Simulation summary

formula & space group & case & functional & theoretical VBM–CBM gap [eV] & experiment \\
\hline
HfVGa & P4/nmm & - & LDA & 0.00 & - \\
LiCu2Ge & Fm-3m & - & LDA & 0.00 & - \\
high-pressure clinoenstatite (MgSiO$_{3}$) & C2/c & external pressure of 2 GPa & DD-PBE0 & 8.63 & MgSiO3 (enstatite, Pbca) at ambient pressure: band gap 8.8 eV (300 K, normal-incidence specular reflectance) \\
monoclinic BaSrSn$_{2}$S$_{4}$ & P2/m & - & GW (G0W0@HSE06) & 2.03 & - \\
rhombohedral Zn$_{2}$STe & R3m & +1.8% shear deformation between [0001] and [1$\bar{1}$00] & r2SCAN+rVV10 & 0.76 & unstrained ZnS0.5Te0.5 (alloy): band gap 2.36 eV \\
orthorhombic PdPt$_{3}$S$_{4}$ & Fmmm & - & r²SCAN & 0.37 & - \\
tetragonal Ba$_{2}$MgS$_{2}$Br$_{2}$ & I4/mmm & - & TPSSh & 3.21 & - \\
tetragonal AuZn$_{2}$AlTe$_{4}$ & I$\bar{4}$2m & lattice fixed to that of AgZn$_{2}$AlTe$_{4}$ & HSE & 1.55 & - \\
rhombohedral AgPt$_{2}$Zn$_{2}$Ga$_{2}$ & R$\bar{3}$m & - & TM & 0.00 & - \\
monoclinic Cd$_{2}$STe & Cm & - & HSE & 0.00 & - \\
tetragonal CaGaInS$_{4}$ & P4/nbm & - & GGA-PBEsol & 1.90 & - \\
Cs3Li3Bi2 & R-3m & - & HSE & 1.17 & - \\
monoclinic Ca$_{4}$Cu$_{3}$AuGa$_{2}$ & Cm & biaxial ε$_{∥}$ = -1%, (001) plane & BEEF-vdW & 0.00 & - \\
ZrTiCo2Cu2In2 & P-4m2 & +0.8% biaxial strain in the (110) plane & r2SCAN+SOC & 0.00 & - \\
orthorhombic PdSe$_{2}$ & Pbca & +2% strain applied along the [100] axis & rev-vdW-DF2 & 0.00 & unstrained PdSe2 (layered pentagonal, Pbca): band gap 0.49 eV (300 K, photoconductor spectral response) \\
tetragonal Sc$_{2}$PdAg & P4/mmm & - & PBEsol+DMFT & 0.00 & - \\
trigonal Fe$_{2}$CoIr$_{6}$ & P$\bar{3}$1m & - & PBEsol+DMFT & 0.00 & - \\
trigonal Zr$_{2}$SSe$_{3}$ & P$\bar{3}$m1 & - & HSE & 1.06 & - \\
ScRhCuZn & F-43m & - & GGA-PBEsol & 0.00 & - \\
orthorhombic NbVO$_{5}$ & Pmn2$_{1}$ & biaxial ε$_{∥}$ = +2.4%, (001) plane & r²SCAN & 2.18 & - \\
orthorhombic BaSrAl$_{4}$S$_{4}$Se$_{4}$ & C222 & external pressure of 6 GPa & DD-RSH-CAM & 4.83 & - \\
BaPdSiGe2 & Fmm2 & - & HSE12+SOC & 0.00 & - \\
HfRhPt & Imm2 & on the lattice of TaRhPt & r²SCAN & 0.00 & - \\
PdTl2F6 & Fm-3m & -2.25% uniaxial strain along [110], other dimensions held & LDA & 1.12 & - \\